purple plague (Al2Au) (space group No. 225) by SCAN -> mean atomic volume 17.7 Å3/atom [measured: volume = 18.00 Å³/atom (diffraction)]
Ni4SiGe3 (space group No. 6), (010) biaxial strain, ε = +3% by PBEsol -> mean atomic volume 13.0 Å3/atom
RhIrMnHf (space group No. 216) by PBEsol -> mean atomic volume 15.3 Å3/atom
PtNiFe2Ge8 (space group No. 71) by r2SCAN -> mean atomic volume 17.8 Å3/atom
Ni3Te2 (space group No. 63) by r2SCAN -> mean atomic volume 16.3 Å3/atom [measured: Ni3Te2 (P21/m): volume = 17.41 Å³/atom (diffraction)]
CdMg5SSe5 (space group P3m1) by PET-MAD-S 1.6 (machine-learned potential) -> mean atomic volume 26.2 Å3/atom
Pt5Pu (space group No. 160) by r2SCAN -> mean atomic volume 17.5 Å3/atom
AgPdNb (space group No. 107) by rSCAN -> mean atomic volume 16.6 Å3/atom
MnScCl5 (space group No. 15), ↑↑ spin arrangement by PBEsol -> mean atomic volume 27.3 Å3/atom
NiAs-type ScTe (space group No. 194) by vdW-DF3-opt1 -> mean atomic volume 24.8 Å3/atom
Ge2TeSe6 (space group No. 12), (010) biaxial strain, ε = +0.8% by rev-vdW-DF2 -> mean atomic volume 24.8 Å3/atom
LuTe (space group No. 187) by r2SCAN -> mean atomic volume 27.6 Å3/atom [measured: LuTe (Fm-3m): volume = 26.48 Å³/atom (diffraction)]
MoSe2 (space group No. 12), at 2 GPa by optPBE-vdW -> mean atomic volume 20.9 Å3/atom
GdKO2 (space group No. 166) by PBEsol -> mean atomic volume 16.3 Å3/atom
CHN (space group No. 107), at 4 GPa by optB88-vdW -> mean atomic volume 10.1 Å3/atom
LaInCaTe3 (space group Cmcm) by r2SCAN -> mean atomic volume 39.2 Å3/atom
Y2SiCrO8 (space group No. 82), at 2 GPa by PET-MAD-S 1.6 (machine-learned potential) -> mean atomic volume 11.2 Å3/atom
InPd5Zr4 (space group No. 123), under uniaxial strain of -1% in the [110] direction by r2SCAN -> mean atomic volume 18.5 Å3/atom
YInTlLaSe4 (space group No. 10) by TM -> mean atomic volume 29.5 Å3/atom
Zn4AuPt3 (space group No. 123), under uniaxial strain of +1% in the [100] direction by PBEsol -> mean atomic volume 14.4 Å3/atom
hexagonal close-packed Nb by PET-MAD-S 1.6 (machine-learned potential) -> mean atomic volume 18.7 Å3/atom [measured: Nb (Im-3m): volume = 17.98 Å³/atom (diffraction)]
GaAl6ScN8 (space group No. 156) by r2SCAN -> mean atomic volume 11.0 Å3/atom
Pt3Ti2S6Se4 (space group No. 156) by r2SCAN+D3(BJ) -> mean atomic volume 20.1 Å3/atom
Co7Mn (space group No. 187) by HSE06 (remark: doubtful: it relaxed to a cell whose proportions differ from the given one's by over 8%) -> mean atomic volume 12.7 Å3/atom
MgSnPbTe3 (space group No. 44), (100) biaxial strain, ε = +1% by r2SCAN -> mean atomic volume 31.8 Å3/atom
CuLiSO4 (space group No. 82) by MACE-MPA-0 (machine-learned potential) -> mean atomic volume 12.8 Å3/atom
TlGdS2 (space group No. 166) by r2SCAN -> mean atomic volume 26.8 Å3/atom
Hf4AlC2As (space group P-6m2) by PBEsol -> mean atomic volume 15.9 Å3/atom
AgNaCs2F6 (space group No. 225) by optB88-vdW -> mean atomic volume 17.4 Å3/atom
Mn4TaTi3 (space group No. 69) by r2SCAN+rVV10 -> mean atomic volume 13.2 Å3/atom
Au2Se (space group Pn-3m) by PBEsol (remark: doubtful) -> mean atomic volume 27.8 Å3/atom
K6AsBi (space group No. 187), (10-10) biaxial strain, ε = +0.5% by WC -> mean atomic volume 40.5 Å3/atom